Computed values

Within PBE, Sb4O5S5 in P-1 is found to have a formation energy per atom of -0.25 eV per atom. MoSn2 in I4/mmm, tetragonal was studied in r²SCAN, where its density of states at the Fermi energy equals 0.095 states/eV per atom. Within r²SCAN, Co4NiGe in P-6m2, hexagonal (under 2.5 GPa pressure) is found to have a mean density of states in a window of roughly ±0.2 eV centred on EF of 0.953 states/eV per atom, an electron spin polarization in an energy window around EF of -63.22 % and a maximum local spin moment of 1.896 Bohr magnetons. monoclinic barium bismuth oxide in C2/m, monoclinic (-1% uniaxial strain parallel to [010]) was studied in r²SCAN, where its d_max from Bi to its first coordination shell equals 2.308 Å and its mean strain normal to the load axis equals 0.277 %. MgBiSbSe4 in C2/m (+1% uniaxial strain along [100]) was studied in PBE, where its cell length a equals 13.61 Å, its lattice parameter b equals 4.062 Å, its c equals 15.89 Å, its density ρ equals 5.612 g/cc, its mean nearest-neighbour (NN) spacing equals 2.706 Å and its distance from selenium to the closest atom in its first coordination shell equals 2.638 Å. K2Ni3Se4O12 in C2/m, monoclinic was studied in r²SCAN, where its magnetic moment equals 0.10 μ_B/atom. Measurements on Ni5Al3 (Cmmm) find a density of 6.7 g/cm³. Within PBEsol, Ni5Al3 in Cmmm, orthorhombic is found to have a density ρ of 6.866 g/cc, a mean nearest-neighbour (NN) spacing of 2.427 Å, a cell length a of 6.574 Å, a lattice parameter b of 7.393 Å, a c of 3.727 Å and a ⟨d⟩ from the Al site to its 12 NNs of 2.539 Å. Li2TaSbO6 in R3, rhombohedral was studied in PBEsol (remark: without LO-TO splitting), where its maximum zone-center phonon frequency (no LO-TO splitting) equals 847 cm-1. Within MACE-MPA-0+D3(BJ) (machine-learned potential), Cu3VSe4 in P-43m is found to have a mean atomic volume of 20.7 Å³/atom. As measured, unstrained LaAlO3 (Pm-3m) has a volume of 11.11 Å³/atom (diffraction). Within PBEsol, LaAlO3 (lanthanum aluminium oxide) in Imma, orthorhombic (-1% uniaxial strain parallel to [001]) is found to have a mean atomic volume of 10.7 Å³/atom. Within PW91, HgAlZr2O6 in Pmm2, orthorhombic (under 5 GPa pressure) is found to have a mean density of states in a window of roughly ±0.2 eV centred on EF of 0.216 states/eV per atom. FeZnO2 in P-6m2, hexagonal (in the unit cell of MnZnO2) was studied in PBEsol (remark: doubtful), where its maximum local spin moment equals 3.605 Bohr magnetons.